* PbZnTe2 (R3m, No. 160): AM05 mean electron effective mass 0.41 m_e
* Mg4PBr5 (P-62m, No. 189): DFT-r2SCAN lowest optical phonon at the zone centre (negative if imaginary) 47.08 cm⁻¹
* Co9PtNi2 (P4/mmm, No. 123), +4.5% biaxial strain in the (001) plane: PET-OMat-S (machine-learned potential) volume 11.6 Å³/atom
* MnCl2 (C2/m, No. 12): DFT-r2SCAN largest spin moment on one atom 4.515 μB
* Ga2AlAs3 (P3m1, No. 156), +1.2% biaxial strain in the (0001) plane: DFT-PBEsol volume 23.2 Å³/atom
* In2GaAlS6 (P-6m2, No. 187): PW91 calculated smallest direct gap 0.411 eV
* Li3MoBr6 (Fm-3m, No. 225), at 15 GPa: DFT-PBEsol volume 20.1 Å³/atom
* Hf3N2 (R3m), +0.8% biaxial strain in the (10-10) plane: DFT-PBEsol volume 13.8 Å³/atom
* β-MgCl2 (P-3m1): PET-OMat-S+D3(BJ) (machine-learned potential) (remark: without LO-TO splitting) highest zone-center phonon frequency 348 cm-1
* Hf4CN3 (Pm-3m, No. 221): DFT-PBEsol density of states within about 0.2 eV of the Fermi level 0.254 states/eV per atom, shear modulus (Hill average) 186.8 GPa, Young's modulus (Hill average) 459.7 GPa, elastic constant C11 629.1 GPa, elastic constant C12 112.4 GPa, elastic constant C44 150.0 GPa
* WMoS4, two-dimensional (2D) nanosheet, +2% biaxial strain in its plane: DFT-PBEsol (remark: without LO-TO splitting) highest zone-center phonon frequency 451 cm-1
* RhCo (P-3m1, No. 164): DFT-PBEsol density of states within about 0.4 eV of the Fermi level 1.254 states/eV per atom, largest spin moment on one atom 1.758 μB
* V2FeAu (P4/mmm, No. 123), at 16 GPa: PET-OMat-S (machine-learned potential) volume 12.9 Å³/atom
* LiZnPS4 (I-4): DFT-r2SCAN volume 21.4 Å³/atom; vs expt.: volume = 20.96 Å³/atom (diffraction)
* AgNO3 (R-3c, No. 167): DFT-PBE (remark: doubtful) mean electron effective mass 3.23 m_e
* CsMgF3 (Pm-3m, No. 221): DFT-PBE lowest optical phonon at the zone centre (negative if imaginary) 140.6 cm⁻¹, mean electronic relative permittivity 2.427, long-wavelength refractive index (mean over directions) 1.558, birefringence (extraordinary less ordinary index) 0.000
* monoclinic InGaO3, +0.8% biaxial strain in the (001) plane: DFT-PBEsol mean electron effective mass 0.20 m_e
* Ti5C2N3 (C2/m, No. 12), +1.5% biaxial strain in the (001) plane: DFT-r2SCAN density of states within about 0.2 eV of the Fermi level 0.344 states/eV per atom, energy relative to the unstrained cell 8.264 meV/atom, mean in-plane stress, positive in tension 9.010 GPa
* Fe2IrPd (P4/mmm, No. 123), -1.6% biaxial strain in the (001) plane: PET-OMat-S (machine-learned potential) volume 13.3 Å³/atom
* LuInN2 (P4/mmm, No. 123): PET-OMAD-S (machine-learned potential) shear modulus (Hill average) 119.8 GPa, Young's modulus (Hill average) 276.6 GPa, elastic constant C11 323.8 GPa, elastic constant C12 16.91 GPa, elastic constant C13 64.15 GPa, elastic constant C33 262.4 GPa
* W3VS2Se6 (Pm, No. 6): DFT-PBE calculated band gap 0.00 eV
* Pb6HgZnSe8 (P2/m): MACE-MPA-0 (machine-learned potential) volume 30.2 Å³/atom
* K2PdC2 (P-3m1, No. 164): GW (G0W0 from PBE) calculated smallest direct gap 2.054 eV; vs expt.: smallest direct gap = 2.55 eV (powder, diffuse reflectance)
* TiSiC2 (P3m1, No. 156): PET-OMAD-S (machine-learned potential) lowest optical phonon at the zone centre (negative if imaginary) 71.53 cm⁻¹